First-principles data

- α-Sr2VO4 in I4/mmm: r2SCAN meta-GGA volume 13 Å³ per atom; vs experiment: volume = 13.22 Å³/atom (diffraction)
- Cu2GaAlTe4 in No. 82: PBEsol, with HSE06's band energies size of the Seebeck coefficient with 10¹⁸ electrons per cm³, by that model 340 μV/K, electrons' density-of-states mass on HSE06's bands 0.44 mₑ
- Sr2PbO4 in No. 55, temperature: 300, mass of: Pb, mass: 53.0: Boltzmann equation in r²SCAN, with Pb's mass set to 53 share of the lattice thermal conductivity that is tunnelling between modes at 300 K by the Boltzmann equation in r2SCAN, with one element's mass changed 4.50 %, share of the heat-carrying phonons' scattering that is by four-phonon collisions at 300 K by the Boltzmann equation in r2SCAN, with one element's mass changed 5.6 %, free path beyond which half of the heat is carried at 300 K by the Boltzmann equation in r2SCAN, with one element's mass changed 47.7 nm, lattice thermal conductivity along a at 300 K by the Boltzmann equation in r2SCAN, with one element's mass changed 6.10 W/(m K), lattice thermal conductivity along b at 300 K by the Boltzmann equation in r2SCAN, with one element's mass changed 6.08 W/(m K), lattice thermal conductivity along c at 300 K by the Boltzmann equation in r2SCAN, with one element's mass changed 9.36 W/(m K)
- NbV3O8 in Cm: HSE06 hybrid DFT volume 12 Å³ per atom
- Hf2VAl3 in No. 194: r2SCAN meta-GGA largest atomic moment 2.05 μB, magnetisation 0.23 T, size of the spin polarisation at Fermi level 56 %, lead of parallel spins over the best other order 158 meV per magnetic atom
- Mo3Zn2N in P4132: HSE06 hybrid DFT magnetic moment 0.0 μB per atom
- Cr2TiTe4 in No. 12: r2SCAN meta-GGA width of the hyperbolic range of photon energy 0.00 eV, chroma C* 5, lightness L* 63, redness a* 0.00, yellowness b* -5, share of sunlight that a flat surface absorbs 61 %
- CuNbO3F in No. 2: r²SCAN+U+rVV10 shear modulus 47 GPa, Young's modulus 121 GPa
- Ag4TeSe5 in I4/m: G0W0@r²SCAN lifetime of electrons at 2 eV by G0W0 8.5 fs, inelastic mean free path of electrons at 2 eV by G0W0 3.5 nm, inelastic mean free path of electrons at 5 eV by G0W0 1.39 nm, lifetime of holes at 2 eV by G0W0 3.1 fs, inelastic mean free path of holes at 2 eV by G0W0 1.4 nm
- V2WO6 in P42/mnm: r²SCAN+U largest atomic moment 1.51 μB, magnetisation 0.00 T, lead of parallel spins over the best other order -20 meV per magnetic atom; vs experiment: ordered moment = 0.9 μB (for V, neutron powder diffraction)
- Ag2ZnSnS4 in No. 82: r2SCAN meta-GGA density 4.77 g/cm³, energy above competing phases -12 meV/atom, cohesive energy 3.28 eV/atom; vs experiment: density = 4.822 g/cm³ (pirquitasite, calculated from X-ray cell, X-ray diffraction)
- AlN in Fm-3m: HSE06 hybrid DFT magnetic moment 0.0 μB per atom
- chalcopyrite AgAlTe2, temperature: 300, grain: 20, mass of: Ag, mass: 6.9: Boltzmann equation in PBEsol, with Ag's mass set to 6.9 mean lattice thermal conductivity at 300 K by the Boltzmann equation in PBEsol, with one element's mass changed 5.01 W/(m K), lattice thermal conductivity in its best direction at 300 K by the Boltzmann equation in PBEsol, with one element's mass changed 5.27 W/(m K), lattice thermal conductivity in its worst direction at 300 K by the Boltzmann equation in PBEsol, with one element's mass changed 4.48 W/(m K), ratio of the best direction's lattice thermal conductivity to the worst's at 300 K by the Boltzmann equation in PBEsol, with one element's mass changed 1.18, mean lattice thermal conductivity with one isotope of each element at 300 K by the Boltzmann equation in PBEsol, with one element's mass changed 5.11 W/(m K), mean width of the phonons, as a share of their frequency, at 300 K by the Boltzmann equation in PBEsol, with one element's mass changed 2.05 %
- AgBe2AlTe4 in I-42m: HSE06+D3 calculated band gap 2.3 eV
- Ca2Ag5 in No. 72: r2SCAN meta-GGA formation energy -0.2 eV per atom
- Hf2In4C5 in No. 166: r2SCAN meta-GGA formation energy 0.3 eV per atom
- CaCeV2O8 in No. 119: Boltzmann equation in the hybrid HSE06 share of the lattice thermal conductivity that is tunnelling between modes at 300 K by the Boltzmann equation in HSE06 7.97 %, ratio of the best direction's lattice thermal conductivity to the worst's at 300 K by the Boltzmann equation in HSE06 1.46, lattice thermal conductivity in its worst direction at 300 K by the Boltzmann equation in HSE06 4.34 W/(m K), mean width of the phonons, as a share of their frequency, at 300 K by the Boltzmann equation in HSE06 2.41 %, mean lattice thermal conductivity in HSE06 at 300 K 5 W/(m K)
- Ti4Rh7Ge6 in No. 229: r2SCAN meta-GGA bulk modulus 193 GPa
- BaCaTi2O6 in No. 38: r²SCAN with the gap of HSE06, with independent particles film's extinction coefficient k at 633 nm 0.00, film's refractive index n at 633 nm 2.14
- Hf5Si3 in No. 193: DFT (PBEsol) calculated band gap 0.0 eV
- Sr2AuBi(331) surface in No. 225: r²SCAN+rVV10 surface energy 0.7 J/m²
- SbS2 in No. 4: r²SCAN+rVV10 formation energy -0.2 eV per atom
- Lu2WO6 in No. 13: first-order quasi-harmonic phonons in HSE06 (with r²SCAN's k-mesh correction) volume at 300 K with vibrations by HSE06 12.10 Å³ per atom, share of the positive part of the expansion at 300 K that modes with a negative Grüneisen parameter cancel, by HSE06 0.00 %; vs experiment: volume = 11.96 Å³/atom (300 K, diffraction)
- Mg2ZnTe3 in No. 9, temperature: 300, grain: 20, mass of: Mg, mass: 88.9: Boltzmann equation in the hybrid HSE06, with Mg's mass set to 88.9 share of the heat-carrying phonons' scattering that is by four-phonon collisions at 300 K by the Boltzmann equation in HSE06, with one element's mass changed 15.1 %, free path beyond which half of the heat is carried at 300 K by the Boltzmann equation in HSE06, with one element's mass changed 179.4 nm, lattice thermal conductivity along a at 300 K by the Boltzmann equation in HSE06, with one element's mass changed 7.82 W/(m K), lattice thermal conductivity along b at 300 K by the Boltzmann equation in HSE06, with one element's mass changed 7.12 W/(m K), lattice thermal conductivity along c at 300 K by the Boltzmann equation in HSE06, with one element's mass changed 7.73 W/(m K), mean lattice thermal conductivity in grains of 20 nm at 300 K by the Boltzmann equation in HSE06, with one element's mass changed 1.76 W/(m K)
- HfW7 in No. 123: r2SCAN meta-GGA bulk modulus 282 GPa
- AgInSiSe4 in No. 82: r²SCAN+rVV10 formation energy -0.5 eV per atom
- Ac5GaTe4 in No. 87: r²SCAN+rVV10 bulk modulus 52 GPa
- ScGa(BO3)2 in R-3: HSE06 hybrid DFT volume 9 Å³ per atom
- Pb2B2O5(211) surface in No. 14: r²SCAN+rVV10 (remark: perhaps lowered by a distortion) surface energy 0.4 J/m²
- tetragonal Y2Ge2O7: evGW0 from r²SCAN least direct gap by evGW0 6.95 eV
- orthorhombic CaMoO3: r²SCAN+U volume 12 Å³ per atom; vs experiment: volume = 11.84 Å³/atom (diffraction)
- BiSc3Se2 in No. 15: r2SCAN meta-GGA spread of the superconducting gap over the Fermi surface in r2SCAN 52 %, coherence length without defects in r2SCAN 218 nm, London penetration depth without defects in r2SCAN 74 nm, product of λ and the phonons' mean square energy in r2SCAN 148 meV², logarithmic mean energy of the phonons that couple in r2SCAN 14.1 meV